Simulation summary

Compound & Symmetry & System & Method & Remark & Result & experiment \\
\hline
orthorhombic Ga2AlN3 (gallium aluminum nitride) & Imm2, orthorhombic & - & PBE & - & bulk modulus 178 GPa & - \\
SrAl2ZrO6 & P4/mmm & - & PBE & - & Debye temperature derived from elastic moduli 754.8 K & - \\
tetragonal CdZnHg2Te4 (cadmium zinc mercury telluride) & P-42m, tetragonal & +3% strain along [001], no Poisson relaxation & LDA & without LO-TO splitting & highest phonon wavenumber at q = 0 (without LO–TO splitting) 164 cm-1 & - \\
hexagonal LaIr5 intermetallic & P6/mmm, hexagonal & - & PBEsol & - & density of electronic states g(E) within roughly 0.2 eV on either side of the Fermi level 1.292 states/eV per atom & - \\
trigonal Ga2AlSbAs2 & P3m1, trigonal & - & PBEsol & - & enthalpy of formation -0.2 eV per atom & - \\
AlMoCo6 & P-6m2 & +0.8% biaxial strain in the (11-20) plane & SevenNet-l3i5 (machine-learned potential) & - & E(ε) − E(0) 1.241 meV/atom; ⟨σ∥⟩ (tension positive) 2.187 GPa & - \\
α-Zr & P63/mmc & - & PBE & - & cell volume per atom 23 Å³ per atom & volume = 23.28 Å³/atom (diffraction) \\
Cs2PbSnI6 & P4/m & -1% biaxial strain in the (001) plane & PET-OMAD-S (machine-learned potential) & - & cell volume per atom 45 Å³ per atom & - \\
rhombohedral HfV intermetallic & R-3m, rhombohedral & - & LDA & - & DOS(EF) 1.904 states/eV per atom; mean carrier speed at the Fermi energy 3.541 10⁵ m/s & - \\
delafossite AuAlO2 & R-3m, rhombohedral & - & r²SCAN & - & direction-averaged hole mass mh (harmonic mean) 0.434 m_e & - \\
rhombohedral BiAlO3 (bismuth aluminum oxide) & R3m, rhombohedral & +1.5% isotropic strain within the (0001) plane & PBE+D3(BJ) & - & cell volume per atom 12 Å³ per atom & - \\
orthorhombic KBiHf2O6 (potassium bismuth hafnium oxide) & Amm2, orthorhombic & - & PBEsol & - & conduction-band effective mass 1.07 m_e & - \\
Si5CGe4 & R3m & - & PBEsol & - & cell volume per atom 19 Å³ per atom & - \\
trigonal WMoSi2C4 & P3m1, trigonal & P3m1 ordering, 10% unlike pairs & AM05 & doubtful: it includes the strain energy of another functional's geometry & enthalpy of formation 0.2 eV per atom & - \\
Ti2YScO6 & P3m1 & at 1.5 GPa & PBE & - & magnetization M 0.2 μ_B/atom & - \\
orthorhombic HfVSe4 (hafnium vanadium selenide) & Cmmm, orthorhombic & +2% axial strain in the [100] direction & HSE06 & - & theoretical bandgap energy 0.0 eV & - \\
rhombohedral MoRu intermetallic & R-3m, rhombohedral & at the lattice parameters of TaRu & PBEsol & - & mean nearest-neighbour distance 2.722 angstrom; average distance from the Mo site to its 12 nearest neighbors 2.818 angstrom & - \\
cubic CdP2 (cadmium phosphide) & Pa-3, cubic & - & PBE+D3(BJ) & - & density of electronic states g(E) within roughly 0.4 eV on either side of the Fermi level 0.474 states/eV per atom & - \\
tetragonal HfCoNiSi2 (hafnium cobalt nickel silicide) & I-4m2, tetragonal & +3% axial strain in the [001] direction & MACE-MPA-0 (machine-learned potential) & - & cell volume per atom 14 Å³ per atom & - \\
SnPbTe2 (tin lead telluride) & - & freestanding sheet & HSEsol & - & theoretical direct band gap 1.152 eV & - \\
monoclinic AlCl3 (aluminum chloride) & C2/m, monoclinic & - & HSE06 & - & theoretical direct band gap 6.662 eV & - \\
Mo2SeTe3 & P3m1 & +1% biaxial strain in the (0001) plane, other dimensions held & rev-vdW-DF2 & - & E(ε) − E(0) 2.368 meV/atom; ⟨σ∥⟩ (tension positive) 1.589 GPa & - \\
cubic Cs2LiBiBr6 (cesium lithium bismuth bromide) & Fm-3m, cubic & -0.5% axial strain in the [111] direction & PBE+D3 & - & theoretical direct band gap 3.059 eV & - \\
monoclinic Cs2BiSbO4 & C2, monoclinic & - & PBE & - & theoretical direct band gap 2.311 eV & - \\
Cd2ZnS2Se & Imm2 & - & PBE & - & direction-averaged hole mass mh (harmonic mean) 0.273 m_e & - \\
MgSnO2 & Pm & - & rev-vdW-DF2 & - & cell volume per atom 15 Å³ per atom & - \\
monoclinic TiV2NbO8 (titanium vanadium niobium oxide) & C2/m, monoclinic & -1% isotropic strain within the (010) plane & PBE & - & density of electronic states g(E) within roughly 0.4 eV on either side of the Fermi level 0.492 states/eV per atom; spin polarisation near the Fermi level 93.16 %; maximum spin magnetic moment on a single atom 1.085 μB; E(ε) − E(0) 2.555 meV/atom; ⟨σ∥⟩ (tension positive) -3.629 GPa & - \\
Hf3N4 & Fd-3m & - & HSE06 & - & theoretical direct band gap 2.083 eV & Hf3N4 (I-43d): band gap = 1.8 eV (at an unstated temperature, by x-ray absorption and emission) \\
SrCaSn2O6 & Pmma & Pmma order with 33% unlike pairs & HSE06 & - & theoretical bandgap energy 3.6 eV & - \\
cubic PtCoAl2 intermetallic & Fm-3m, cubic & - & SevenNet-0 (machine-learned potential) & - & elastic stiffness coefficient c11 130.5 GPa; elastic stiffness coefficient c12 168.7 GPa; elastic stiffness coefficient c44 55.72 GPa & - \\
tetragonal NaLiAsPN4 & I-4, tetragonal & - & PBEsol & - & theoretical direct band gap 4.345 eV & - \\
wurtzite AlSb & P63mc & +1% biaxial strain in the (11-20) plane & AM05 & - & cell volume per atom 30 Å³ per atom & unstrained AlSb (F-43m): volume = 28.86 Å³/atom (diffraction) \\